First-principles data

When C<sub>4</sub>H<sub>3</sub>F<sub>2</sub>N (space group Pbca) (under 1 GPa pressure) is calculated with r2SCAN+D3(BJ), the volume is 9.4 Å^3/atom. In experiments on C4H3F2N (Pbca) at ambient pressure, the volume is 10.40 Å³/atom (120 K, diffraction).